DFT results

Hf3Si5 [Cmcm], no spin; DFT (r2SCAN); atomic volume: 16.4 Å3/atom
Be2Si (beryllium silicide) [#225]; DFT (r2SCAN); heat of formation: 0.25 eV/atom
MgCoPdO3 (magnesium cobalt palladium oxide) [#10]; r²SCAN+U; heat of formation: -1.65 eV/atom
Cu5V2O9 (copper vanadium oxide) [#187]; r²SCAN+U; density: 3.21 g/cm³; energy relative to the most stable decomposition products: 135 meV per atom
SrCu3O4 (strontium copper oxide) [#123], transition: Néel; HSE06 fit to orders; Curie–Weiss temperature ΘCW from a spin-model fit to HSE06 energies of magnetic orders: -465 K
B1 F1 Mg1 O2 [#14]; hybrid DFT (HSE06); calculated bandgap energy: 8.84 eV
LaV3O6 (lanthanum vanadium oxide) [#77]; r²SCAN+U; atomic volume: 11.1 Å3/atom
W6Ge [P4/mmm]; DFT (r2SCAN); heat of formation: 0.04 eV/atom
O5 Pd2 S1 [#88]; r²SCAN+rVV10; calculated lowest direct bandgap: 0.48 eV
As2 Se3 Y4 [#63]; r²SCAN+rVV10; net magnetization: 0.00 Bohr magnetons per atom
rhombohedral BiFeO3 [R3c], transition: Néel; HSE06 fit to orders, Monte Carlo; Néel temperature from HSE06 energy mapping: 503 K; vs experiment: Néel temperature 670 K
intermetallic Co3NiSn2 [#164]; DFT (r2SCAN); density: 9.41 g/cm³; energy relative to the most stable decomposition products: 195 meV per atom; E_coh per atom: 4.10 eV/atom; electronic DOS g(EF): 0.31 per eV per atom
Li1 Mg1 N8 Sc5 V2 [#10]; DFT (r2SCAN); heat of formation: -1.66 eV/atom
PdB3 (palladium boride) [#2]; DFT (r2SCAN); density: 6.17 g/cm³; energy relative to the most stable decomposition products: 54 meV per atom; E_coh per atom: 5.72 eV/atom; electronic DOS g(EF): 0.12 per eV per atom
Al2VO4 (aluminum vanadium oxide) [#166]; r²SCAN+U; bulk elastic modulus: 84 GPa
FeSi3 (iron silicide) [#2]; DFT (r2SCAN) (remark: the magnetic order is undecided); highest magnetic moment on any atom: 0.71 μB; magnetisation μ0M: 0.04 T; absolute value of the spin polarization at EF: 45 %; energy of the lowest non-ferromagnetic order relative to the ferromagnetic state: -1 meV per magnetic atom
C1 N1 Nb1 W1 [#25]; DFT (r2SCAN); rigidity modulus: 256.2 GPa; Young's modulus: 623 GPa
ReOCl4 [I4]; r²SCAN+rVV10; bulk elastic modulus: 12 GPa
BVO [#20]; DFT (r2SCAN); atomic volume: 16.0 Å3/atom; vs experiment: BiVO4 (Pbcn): volume 13.44 Å³/atom (diffraction)
As1 B1 O3 Se1 [#2]; r²SCAN+rVV10; calculated lowest direct bandgap: 0.93 eV
Hf2NiGe (hafnium nickel germanide) [#11]; DFT (r2SCAN); bulk elastic modulus: 153 GPa
LaBi3O6 (lanthanum bismuth oxide) [#4]; r²SCAN+rVV10; atomic volume: 16.6 Å3/atom
CsSrI3 [Cmcm], ion: I, by: vacancy, directions: 1; a learned potential (on structures that it relaxed and DFT didn't); Em(V_I) along the lowest-barrier path (MLIP): 0.43 eV
intermetallic Sc2Pd3PtGa2 [#156]; DFT (r2SCAN); heat of formation: -0.94 eV/atom